GeSb2Se2Te2 (R-3m) by LDA -> average volume per atom 26.1 Å³ per atom
NbVLi2S6 (R3) by GGA-PBE -> formation enthalpy -0.85 eV per atom
Nb4TaAs5 (C2/m) by r²SCAN -> density 8.382 g/cm³, average distance from each atom to its closest neighbor 2.622 Å, a-axis length 12.00 Å, unit-cell parameter b 3.491 Å, c-axis lattice parameter 9.755 Å, conventional unit-cell parameter β 115.9 °
Ga6In2TeSe7 (P3m1) by LDA -> average volume per atom 25.5 Å³ per atom
NbTaAl2O8 (Cm), (010) biaxial strain, ε = +1% by MACE-MPA-0 (machine-learned potential) -> total energy per atom referenced to zero strain 2.321 meV per atom, average in-plane stress (tensile positive) 2.976 GPa
CdZn4Se5 (I-4m2) by LDA -> electron band mass 0.08 m0
NaLiNb2O6 (R3) by GGA-PBE -> formation enthalpy -2.57 eV per atom
SnC (R3m), (0001) biaxial strain, ε = +0.75% by GGA-PBE -> theoretical band gap 0.62 eV
NbCoSi (P-62m), +3.38% shear strain between [0001] and [1-100] by SCAN -> N(E) within ~0.2 eV of EF 0.703 states/eV per atom
Ti2WHfO8 (P-4m2), (110) biaxial strain, ε = +3% by GGA-PBE (remark: doubtful) -> N(E) within ~0.4 eV of EF 0.442 states/eV per atom, spin polarisation near the Fermi level 52.29 %
K5RbI6 (C2/m) by MACE-MPA-0+D3(BJ) (machine-learned potential) (remark: without LO-TO splitting) -> highest optical phonon frequency at Γ 128 1/cm
Ti4HfN5 (Immm), pressurized to 8 GPa by LAK -> N(E) within ~0.2 eV of EF 0.384 states/eV per atom
Ti2ThO6 (C2/c), uniaxial [010] strain of -0.5% by GGA-PBEsol -> average volume per atom 11.9 Å³ per atom [observed: unstrained Ti2ThO6 (C2/c): volume 12.07 Å³/atom (diffraction)]
VNb4C2N3 (P-6m2) by MACE-MPA-0 (machine-learned potential) (remark: without LO-TO splitting) -> highest optical phonon frequency at Γ 598 1/cm
InSc2AlN4 (P-4m2), +1.5% biaxial strain in the (001) plane, other dimensions held by GGA-PBEsol (remark: doubtful) -> harmonic average of the effective mass of holes over crystal directions 8.036 m0
AlNi6Ru (P4/mmm), uniaxial [110] strain of +0.8% by GGA-PBE -> average volume per atom 11.6 Å³ per atom